Compound	Space group	System	Functional	Remark	Volume [Å³ per atom]	experiment
tin telluride	Pnma	under biaxial strain of -1% in the (100) plane	r2SCAN+rVV10	-	31.7	unstrained SnTe (Fm-3m): volume 31.45 Å³/atom (diffraction)
Sc6AlN7	Immm	-	HSE06	-	10.9	-
AlGaMgS2Te2	P1	-	PBEsol	-	26.7	-
phosphorus trifluoride	Ama2	at 1.5 GPa	LDA	-	13.8	-
MgTi3N2	P6_3/mmc	-	PBEsol	-	12.7	-
K4Na2AsP	P-6m2	-	r2SCAN	-	31.3	-
TiGeO4	I-4m2	-3.6% biaxial strain in the (110) plane	PBEsol+U	-	10.7	-
B4AsP3	Cm	-	PBEsol	-	12.0	-
Ga2Sc	Cmcm	-	r2SCAN	-	18.3	Ga2Sc (Imma): volume 18.06 Å³/atom (diffraction)
Bi2SnZnK2	P3m1	-	PET-MAD-S 1.6 (machine-learned potential)	-	37.9	-
Al2Fe	Fddd	-	B3PW91	-	12.4	-
Pb2Sb2O4BrCl	Amm2	uniaxial strain ∥ [001]: -0.8%	PBEsol	-	18.9	-
AlGaSe3	Cc	-	r2SCAN	-	25.4	-
InZnAu4Ba	I-4m2	-	LDA	-	19.8	-
Ca2Cu2AsBi	Amm2	-	r2SCAN	-	22.4	-
Sc4Ba3O9	R-3	under biaxial strain of +1.5% in the (11-20) plane	PBEsol	-	14.4	-
InAl3P2Sb2	Cm	-2% biaxial strain in the (001) plane	r2SCAN+SOC	-	25.2	-
Zr2V3Cr	R-3m	-	AM05	-	15.7	-
Nb2TiCN2	I4mm	-	r2SCAN+SOC	-	10.6	-
CsSrCl3	P4/mbm	-	PBEsol	-	34.3	-
Li5H4F	C2/m	-	r2SCAN	-	8.1	-
IrSeF	R3m	-	optB88-vdW	-	17.2	-
Pd2VHf2	I4/mmm	-	r2SCAN	-	17.6	-
Bi2BeK4	R-3m	-	PBEsol	-	41.3	-
double perovskite Sr2AlTaO6	Fm-3m	at 5 GPa	HSE06	-	11.5	-
magnesium hexafluorostannate	R-3	-	PBEsol	-	14.0	-
CoW2	Cmmm	-	PET-OMat-S (machine-learned potential)	-	14.3	-
GaCuLu	P6_3/mmc	-	BEEF-vdW	-	18.6	-
Hf3ZrCN3	Amm2	-	r2SCAN	-	11.9	-
Nb3BeTa2	R-3m	-	PET-OMat-S (machine-learned potential)	-	17.1	-
CuRuCo4Ni4	P2/m	-	PBEsol	-	10.9	-
FeIrCu2	P4mm	-	r2SCAN	not the ground state	12.5	-